First-principles data

[LDA] tetragonal IrIn6 (space group P4/mmm): average volume per atom = 23.0 Å^3/atom
[r2SCAN] rhombohedral ScAlPAs (space group R3m): electron effective mass m* = 1.69 m_0
[LDA] FeB-type HfSi (space group Pnma): average volume per atom = 16.4 Å^3/atom; vs experiment: volume 16.97 Å³/atom (diffraction)
[r2SCAN] rhombohedral RaSrBr4 (space group R-3m): a-axis lattice constant = 5.434 angstrom, length of lattice vector c = 26.39 angstrom, ρ = 4.675 g cm⁻³, nearest-neighbor distance averaged over all atoms = 3.237 angstrom, average distance from Sr to its 8 nearest neighbors = 3.252 angstrom
[LDA] monoclinic O (space group C2/m) (remark: without LO-TO splitting): ω_max(Γ) = 1605 cm^-1
[HSE06+BSE] orthorhombic InVO4, +1.6% uniaxial strain along [100], other dimensions held: Eb^exc of the direct-exciton ground state = 1.057 eV, excitation energy of the lowest-lying bright excitonic state = 3.759 eV, n(589 nm) with excitonic effects = 2.101
[HSE06] orthorhombic PdSn2 (space group Pnnm): compression modulus = 85 GPa
[LAK] orthorhombic Mo (space group Fddd): near-Fermi-level density of states (DOS, window half-width ≈ 0.2 eV) = 0.653 states/eV per atom, mean magnitude of the group velocity on the Fermi surface = 5.183 10⁵ m/s
[HISS] β-ZrSi (space group Cmcm): theoretical band-gap energy = 0.00 eV; vs experiment: ZrSi (B27, Pnma): band gap 0 eV (metallic, no gap)
[rVV10] orthorhombic ZrSe5 (space group Cmcm), -2.4% uniaxial strain along [001], other dimensions held (remark: without LO-TO splitting): ω_max(Γ) = 283 cm^-1
[MN15] MgZn2SeTe2 (space group Imm2), +4.5% shear strain between [100] and [010]: theoretical Eg^dir = 3.451 eV
[r2SCAN] tetragonal Sc3CoAu2 (space group P4/mmm): near-Fermi-level density of states (DOS, window half-width ≈ 0.2 eV) = 0.591 states/eV per atom, spin polarization near the Fermi level = 12.85 %, Voigt–Reuss–Hill shear modulus = 45.10 GPa, E_VRH = 119.2 GPa, elastic modulus C11 = 168.6 GPa, elastic modulus C12 = 65.40 GPa